Within r2SCAN+U, RuCr2O6 [P4_2/mnm] is found to have a computed band gap E_g of 0.0 eV.

AlScF6 [P312] was studied in r2SCAN, where its E_f equals -4.0 eV/atom.

GeSe2O6 [P-3] was studied in r2SCAN+rVV10, where its modulus of rigidity (G) equals 28 GPa and its E-modulus equals 67 GPa.

OsGa2 [Fddd] (temperature: 300) was studied in Boltzmann equation in PET-MAD, on a structure that the potential relaxed and DFT didn't, where its isotropic average of the lattice thermal conductivity κ_l at 300 K from MLP-based BTE calculations equals 8.41 W m⁻¹ K⁻¹, its MLIP-BTE lattice thermal conductivity κ_L in the best-conducting direction at 300 K equals 10.17 W m⁻¹ K⁻¹, its lowest principal lattice thermal conductivity (LTC) at 300 K from a phonon BTE calculation with a machine learning potential (MLP) equals 6.80 W m⁻¹ K⁻¹, its anisotropy factor κ_lat(max)/κ_lat(min) at T = 300 K from the BTE with MLIP force constants equals 1.50, its directionally averaged lattice thermal conductivity κ_L of the isotopically pure crystal at 300 K from the phonon BTE with an ML potential equals 8.52 W m⁻¹ K⁻¹ and its phonon ⟨Γ/ω⟩ at 300 K (MLIP, BTE) equals 1.05 %.

AgCsTe [P6_3/mmc] was studied in r2SCAN+rVV10, where its atomic volume equals 37 Å³ per atom.

Within r2SCAN, NiHo2BaO5 [Immm] is found to have an atomic volume of 13 Å³ per atom. In the lab, it shows a volume of 13.66 Å³/atom (diffraction).

Within r2SCAN+U, low-temperature tetragonal (LTT) NiNd2O4 is found to have an E_f of -3.0 eV/atom.

Within r2SCAN+rVV10, Cu3Lu3Sb4 [I-43d] is found to have an E_f of -0.7 eV/atom.

FeSb2C6O6F12 [P4/mnc] was studied in HSE06, with a core hole and no reference, where its average O 1s binding energy (HSE06, core hole) equals 529.98 eV.

LuRbF4 [P2_1/c] was studied in HSE06, where its computed smallest direct gap equals 8.79 eV.

Within ensemble Monte Carlo (on r2SCAN's valleys corrected by HSE06), ordered Mg0.5Cd0.5O [R-3m] (remark: still rising where the simulation ends) is found to have a maximum of the electron velocity–field curve of 2.71 10⁷ cm/s.

Within r2SCAN, the (01-11) Ga4CoN5 surface [P3m1] is found to have an E_surf of 1.9 J/m2.

Within Boltzmann equation in PET-OMat, on a structure that the potential relaxed and DFT didn't, Pd3CuO4 [Pmna] (temperature: 300) (remark: without scattering by spins) is found to have an isotropic average of the lattice thermal conductivity κ_l at 300 K from MLP-based BTE calculations of 34.22 W m⁻¹ K⁻¹, a MLIP-BTE lattice thermal conductivity κ_L in the best-conducting direction at 300 K of 38.06 W m⁻¹ K⁻¹, a lowest principal lattice thermal conductivity (LTC) at 300 K from a phonon BTE calculation with a machine learning potential (MLP) of 27.94 W m⁻¹ K⁻¹, an anisotropy factor κ_lat(max)/κ_lat(min) at T = 300 K from the BTE with MLIP force constants of 1.36, a directionally averaged lattice thermal conductivity κ_L of the isotopically pure crystal at 300 K from the phonon BTE with an ML potential of 36.31 W m⁻¹ K⁻¹ and an aa component of the lattice thermal conductivity tensor at 300 K (phonon Boltzmann equation, ML interatomic potential) of 38.06 W m⁻¹ K⁻¹.

Within AMSET (on r2SCAN's bands), AgLiCl2 [R-3m] (wavelength: 193, thickness: 2000, diameter: 80, bias: 5, gap: HSE06, bands: semilocal) is found to have a μ_n (photodiode) of 22.9 cm²/(V s) and a μ_p in the photodiode of 3.3 cm²/(V s).

In2CuAgTe4 [I-42m] was studied in r2SCAN+rVV10, where its density equals 6.00 g cm⁻³, its energy above the lowest-energy combination of other phases equals 4 meV/atom and its crystal binding energy relative to isolated atoms equals 3.15 eV/atom.

Zr2BS [R-3m] was studied in r2SCAN, where its K_0 equals 144 GPa.